First-principles data

MEAM (force field) predicts that 4H-silicon (space group P6_3/mmc, No. 194) has a GH of 86.89 GPa, a Hill Young's modulus EH of 202.6 GPa, an elastic stiffness constant C11 of 193.9 GPa, an elastic stiffness constant C12 of 66.90 GPa, an elastic stiffness constant C13 of -38.46 GPa and an elastic stiffness constant C33 of 595.8 GPa. When Si (Fd-3m) is measured, the shear modulus is 64.1 GPa. When Si (phase not stated) is measured, the Young's modulus is 160 GPa (membrane material).
EAM (force field) gives Ti3TaAl8 (space group Imm2) (+2% biaxial strain in the (010) plane) a volume per atom of 17 A^3/atom.
EAM (force field) gives Fe5Co4Ni (space group Cmmm, No. 65) a compression modulus of 175 GPa.
DFT (PBE) predicts that In3GaAlSb5 (space group Cm, No. 8) has a volume per atom of 34 A^3/atom.
GW (G0W0@PBE) gives 4H-silicon carbide (uniaxial [1-100] strain of +1.6%) a calculated band-gap energy of 3.0 eV. As measured, unstrained SiC (4H, P63mc) has a band gap of 3.26 eV (indirect).
HSE06 hybrid DFT gives cinnabar-type mercury telluride a calculated band-gap energy of 0.9 eV. In experiments on HgTe (zincblende, F-43m), the band gap is 0.0 eV (298 K, zero-gap, direct).
PET-OMAD-S (machine-learned potential) predicts that Cd6SeSTe4 (space group P3) (-1.2% uniaxial strain along [1-100]) has a volume per atom of 31 A^3/atom.
DFT (PBE) gives a sheet of BiSb3Te6 a unit-cell parameter a of 4.339 Å, a b of 7.529 Å, a mean NN distance of 3.045 Å and a thickness d from the bottommost to the topmost atom of 7.475 Å.
SCAN predicts that Mn3GaN (space group Pm-3m) has an average DOS within approximately ±0.2 eV of the Fermi level of 0.572 states/eV per atom, a spin polarisation of the electronic states near the Fermi level of -54.46 % and a largest atomic spin magnetic moment of 3.164 μB. Experimentally, it has an ordered moment of 2.34 μB (cubic, for Mn, 4.2 K).
DFT (PBE) gives GeBiGaTe4 (space group P2, No. 3) (constrained to the GeBiSbTe4 lattice) a calculated band-gap energy of 0.0 eV.
DFT (PBE) predicts that B2 iron rhodium has an average DOS within approximately ±0.2 eV of the Fermi level of 1.026 states/eV per atom, a mean magnitude of the group velocity on the Fermi surface of 3.032 10⁵ m/s, a spin polarisation of the electronic states near the Fermi level of -80.91 %, a GH of 77.21 GPa, a Hill Young's modulus EH of 205.1 GPa and an elastic stiffness constant C11 of 261.2 GPa. When it is measured, the Young's modulus is 170 GPa (measured Young's modulus).
LAK predicts that MoNbSe4 (space group P-6m2, No. 187) (pressurized to 2 GPa) has an average DOS within approximately ±0.2 eV of the Fermi level of 0.436 states/eV per atom.
rVV10 gives Pt2S3Se (space group P3m1) a ρ of 7.913 g/cm^3, a mean NN distance of 2.463 Å, a unit-cell parameter a of 3.672 Å, a c lattice constant of 10.16 Å and an average Pt-site bond length (6 nearest neighbors) of 2.469 Å.
DFT (PBEsol) gives CsMn2P2 (space group I4/mmm) (remark: doubtful: the run may have ended in a false, metastable or unconverged electronic or spin state) a magnetic moment of 0.7 Bohr magnetons per atom.
HSE06@PBE predicts that NaLiBi2O6 (space group R3, No. 146) has a calculated lowest direct band-gap energy E_dir of 1.645 eV.
SevenNet-0 (machine-learned potential) gives SnSiO4 (space group P2) (-1% biaxial strain in the (001) plane) a volume per atom of 16 A^3/atom.
PW91 gives Nb3RuCN2 (space group I4mm, No. 107) (pressurized to 4 GPa) an average DOS within approximately ±0.2 eV of the Fermi level of 0.563 states/eV per atom.
PET-MAD-S 1.6 (machine-learned potential) gives ordered PbS0.5Se0.5 (space group R-3m, No. 166) a compression modulus of 52 GPa.
MACE-MPA-0 (machine-learned potential) predicts that ordered Hf0.5Zr0.5As2 (space group Pmn2_1, No. 31) ((100)-plane biaxial strain: +1.5%) has a volume per atom of 19 A^3/atom.
DFT (PBEsol) gives zirconium germanate (space group C2/m, No. 12) (remark: doubtful) a mh* (harmonic average over directions) of 2.330 m_e.
PET-OMAD-S (machine-learned potential) gives CoPdSbAs (space group Pmm2, No. 25) ((001) biaxial strain, ε∥ = +2.4%, ε⊥ = 0) an energy difference ΔE with respect to the unstrained lattice of 16.70 meV per atom and a mean in-plane normal stress in the tension-positive convention of 6.292 GPa.
DFT (PBE) gives InGaN2 (space group R3m) (remark: without LO-TO splitting) a maximum zone-center phonon frequency (no LO-TO splitting) of 621 cm^-1.
r²SCAN+SOC predicts that Li2AuSn (space group F-43m, No. 216) (pressurized to 5 GPa) has an average DOS within approximately ±0.2 eV of the Fermi level of 0.230 states/eV per atom and a mean magnitude of the group velocity on the Fermi surface of 10.68 10⁵ m/s.
DFT-LDA gives Bi2S2Te (space group I4_1md, No. 109) (remark: doubtful: it includes the strain energy of another functional's geometry) a ΔEf of -0.1 eV atom⁻¹.